BaO₄ (space group C2/m, no. 12), NM calculation by r2SCAN+rVV10 -> V/N 14 A^3/atom
MgSi10B2O24 (space group Cm) by r2SCAN -> net spin moment 0.0 μB/atom
SnCdAg₂Se₂S₂ (space group C2, no. 5) by r2SCAN+rVV10 -> net spin moment 0.0 μB/atom
Ta₃InCdHgTl₂O₁₄ (space group C2/m, no. 12) by G₀W₀@r2SCAN -> calculated Eg (G0W0) 1.85 eV
Sn₁₅CsTe₁₅I (space group P1, no. 1) by r2SCAN+rVV10 -> net spin moment 0.0 μB/atom
B8 AlAs by r2SCAN+rVV10 -> heat of formation -0.3 eV/atom; vs measured: AlAs (cubic, F-43m): formation enthalpy = -0.6027 eV/atom (298 K)
Hf6IrGa2 (space group P-62m) by r2SCAN -> calculated density 13.09 g/cc, ΔE vs. competing phases 41 meV atom⁻¹, atomization energy per atom 6.20 eV/atom, density of states at the Fermi energy 0.97 per eV per atom
Be₂₄Zn₇GeTe₃₂ (space group P-43m, no. 215) by r2SCANh -> calculated E_gap 1.7 eV
Ti₂HfN₃ (space group I4/mmm, no. 139) by r2SCAN -> heat of formation -1.9 eV/atom
(110)-oriented Ir₂Sc₆O surface (space group P2₁/c, no. 14) by r2SCAN -> surface energy σ 1.5 J/m^2
Sn₄Mg₄Cu₁₁SbPo₄Te₁₆ (space group I-42m, no. 121) by r2SCAN+rVV10 -> heat of formation -0.3 eV/atom
fergusonite NbTmO₄ by r2SCAN -> heat of formation -3.5 eV/atom
(110)-oriented B2 RuSc surface by r2SCAN -> workfunction 4.1 eV
cubic antiperovskite ZnNi₃N, neutral N-site vacancy (V_{N}) by r2SCAN -> net moment change per monovacancy (ΔM_vac) 0.00 μB
(11-20)-oriented Ir₄Zr₃ surface (space group R-3, no. 148) by r2SCAN -> surface energy σ 2.0 J/m^2
Li₄K₆O₅ (space group P222₁, no. 17) by HSE06 -> calculated E_gap 2.6 eV
NbMo3B5 (space group Cmcm) by r2SCAN -> net spin moment 0.0 μB/atom
InNb₈Ta₈Se₇ (space group P4mm, no. 99) by r2SCAN+rVV10 -> shear modulus G 61 GPa, E 154 GPa
Zr5Cu16Zn3 (space group P-43m) by r2SCAN -> heat of formation -0.1 eV/atom
Pt₂Ni₂As₅ (space group P-6m2, no. 187) by r2SCAN -> calculated E_gap 0.0 eV
Hf2Ni8ZnP (space group Pmmm) by PBEsol -> calculated E_gap 0.0 eV
PdCaAs (space group I4₁md, no. 109) by r2SCAN+rVV10 -> calculated density 5.78 g/cc, ΔE vs. competing phases -24 meV atom⁻¹, atomization energy per atom 4.29 eV/atom, density of states at the Fermi energy 0.38 per eV per atom
AuNi₃N (space group Pm-3m, no. 221) by PBEsol -> shear modulus G 69 GPa, E 189 GPa
PdB₂O₄ (space group I-42d, no. 122) by r2SCAN+rVV10 -> V/N 9 A^3/atom; vs measured: volume = 9.24 Å³/atom (diffraction)